## ordered Al₀.₅Ga₀.₅N (100) surface (space group P4̄m2), thickness t = 7.9 Å
PBE+D3(BJ) results
ionization potential (IP): 5.49 eV

## CdPb₃O₄ (space group P4mm), isolated sheet, 2-layer stack
r2SCAN+rVV10 results
electron effective mass: 0.46 m_0

## ScCu₂PS₂ (100) surface (space group I4/mmm), thickness t = 5.5 Å
GGA-PBEsol results
surface energy: 0.72 J m⁻²

## Cd₅Zn₃S₄Se₄ (space group Cm)
MACE-MPA-0 (machine-learned potential) results
bulk modulus K: 48 GPa

## Cd₄S₂SeTe (space group Cm)
GGA-PBEsol results
remark: without LO-TO splitting
highest phonon wavenumber at q = 0 (without LO–TO splitting): 267 cm-1

## TiMnIr₂Br₁₂ (space group C2)
rev-vdW-DF2 results
hole effective mass (harmonic mean over directions): 1.505 m_0
maximum atom-resolved spin moment: 4.272 μ_B
alloy formation enthalpy from the C2/c parent compounds TiIrBr₆ and MnIrBr₆: -30.91 meV/atom

## HfZrV₂S₈ (space group C2/m)
GGA-PBE results
remark: doubtful: it includes the strain energy of another functional's geometry
E_form: -1.21 eV/atom

## BaNi₂PAs (100) surface (space group I4mm), thickness t = 7.9 Å
LDA results
remark: doubtful: it includes the strain energy of another functional's geometry
surface energy: 0.96 J m⁻²

## SnC3Si12 (space group P3m1)
GGA-PBE results
electronic density of states near the Fermi level (within about 0.4 eV): 0.138 states/eV per atom

## copper(I) oxide (111) surface (space group Pn3̄m), thickness t = 7.3 Å
GGA-PBEsol results
ionization potential (IP): 4.89 eV
observed: ionisation energy 5.78 eV ((111) face, 90 K, 6 eV laser photoemission)

## ordered Mg₀.₅Zn₀.₅O (112̄0) surface (space group R3m), thickness t = 4.8 Å
HSE03 results
ionization potential (IP): 6.38 eV

## Si3SnC2 (space group P321)
GGA-PBEsol results
remark: doubtful
εs: 17.9

## dolomite-type BaB₂TiO₆, zirconium substituting for titanium (Zr_Ti), 1 out of 4
r²SCAN results
length of lattice vector a: 5.078 Å
c-axis length: 16.55 Å
average distance from the impurity site to the 6 nearest atoms: 2.071 Å
relative change in volume per atom: 2.227 %

## H4PF (space group P63mc), O substituting for F, 1 in 6
r²SCAN results
energy of substitution: 1.93 eV

## Se (space group C2)
GGA-PBE results
c-axis length: 5.056 Å
D_calc: 4.534 g/cc
average nearest-neighbor distance: 2.407 Å
Se–neighbour distance averaged over the 2 closest atoms: 2.407 Å
observed: Se (hexagonal, P3121): density 4.8 g/cm³ (300 K)

## WMoSe4 (space group Pmmn), neutral W-on-Mo antisite, 24-atom cell
r2SCAN+D3(BJ) results
calculated largest energy gap near the Fermi level: 1.030 eV
calculated E_LUMO − E_HOMO: 1.030 eV
observed: Mo0.5W0.5Se2 (monolayer, P63/mmc): optical gap 1.57 eV (monolayer, 300 K, photoluminescence)